## BAlN2 (space group P3m1)
HSE06@PBE results
theoretical E_g: 5.6 eV

## hcp Sc (space group P63/mmc)
r2SCAN results
electronic density of states near the Fermi level (within about 0.2 eV): 1.808 states/eV per atom
mean Fermi velocity ⟨v_F⟩: 2.527 10⁵ m/s

## AlSb (space group F-43m), [001] axis strained by +3%, remaining dimensions unchanged
SCAN results
strain energy: 6.928 meV/atom
σ (uniaxial, tension positive): 2.525 GPa

## LaAgSb2 (space group P4/nmm)
PBEsol results
incompressibility: 71 GPa
experiment: bulk modulus = 74 GPa (powder, synchrotron XRD in a diamond anvil cell)